When Sn2SbAuTe5 (P3m1) is calculated with DFT (PBEsol), the volume per atom is 28.7 Å3/atom.
When ZrVTa2Ti2C6 (P3m1) (-3% biaxial strain in the (0001) plane, other dimensions held) is calculated with PET-OMAD-S (machine-learned potential), the strain-induced change in total energy is 40.29 meV/atom and the mean in-plane stress (negative in compression) is -21.89 GPa.
We ran DFT (PBEsol) on a 2D form of MnCl2 (on the lattice of CoCl2) and found that its largest on-site spin moment is 4.265 Bohr magnetons.
We ran DFT (PBE) on CuAu-ordered GaAs0.5Sb0.5 (Pm order with 67% unlike pairs) and found that its volume per atom is 26.8 Å3/atom.
We ran PET-OMat-S+D3(BJ) (machine-learned potential) on Ga3AlP3As (R3m) (-3% biaxial strain in the (11-20) plane) and found that its strain-induced change in total energy is 20.09 meV/atom and its mean in-plane stress (negative in compression) is -5.225 GPa.
When a sheet of NbOS (-2.4% biaxial strain in its plane) is calculated with r2SCAN meta-GGA, the density of states within about 0.2 eV of the Fermi energy is 1.171 states/eV per atom, the strain-induced change in total energy is 23.03 meV/atom and the mean normal membrane stress (tension positive) is -5.599 N/m.
When Na4VSiF12 (R-3m) is calculated with optB86b-vdW (remark: doubtful), the density of states within about 0.4 eV of the Fermi energy is 0.208 states/eV per atom and the spin polarization around the Fermi energy is 99.34 %.
We ran MACE-MPA-0 (machine-learned potential) on Mo5Cr2 (Fmmm) (+1% biaxial strain in the (001) plane) and found that its volume per atom is 14.8 Å3/atom.
We ran r2SCAN meta-GGA on AgInMo2O8 (I-4) (remark: doubtful: it includes the strain energy of another functional's geometry) and found that its formation energy from the elements is -1.83 eV atom⁻¹.
We ran DFT (PBEsol) on fluorite-type CrH2 (remark: not the ground state) and found that its density of states within about 0.2 eV of the Fermi energy is 0.627 states/eV per atom, its average vF is 3.262 10⁵ m/s, its spin polarization around the Fermi energy is 0.27 % and its largest on-site spin moment is 0.561 Bohr magnetons.
We ran HSE06 hybrid DFT on Ba2PbTiO6 (P4mm) and found that its theoretical minimum vertical band gap is 2.546 eV.
We ran DFT-LDA on WPF (P-6m2) (remark: doubtful: it includes the strain energy of another functional's geometry) and found that its formation energy from the elements is -0.52 eV atom⁻¹.
We ran MACE-MPA-0 (machine-learned potential) on LaMnPS (P4/nmm) (at 8 GPa) (remark: doubtful: it relaxed to a cell whose proportions differ from the given one's by over 8%) and found that its volume per atom is 17.2 Å3/atom.
We ran DFT (PBEsol) on a 2D form of Bi2SbAsSe3Te3 (+1% biaxial strain in its plane) and found that its strain-induced change in total energy is 1.483 meV/atom and its mean normal membrane stress (tension positive) is 0.793 N/m.
When zinc-blende GaAs (F-43m) (+4.5% shear strain between [110] and [001]) is calculated with MACE-MPA-0 (machine-learned potential) (remark: without LO-TO splitting), the maximum zone-center phonon frequency (no LO-TO splitting) is 251 cm⁻¹. In the lab, unstrained GaAs (F-43m) shows a highest zone-centre phonon of 269 cm⁻¹ (far-infrared ellipsometry).
We ran DFT (PBEsol) on ordered Sn0.2Ge0.4Si0.4 (R3m) (at 1 GPa) and found that its volume per atom is 23.7 Å3/atom.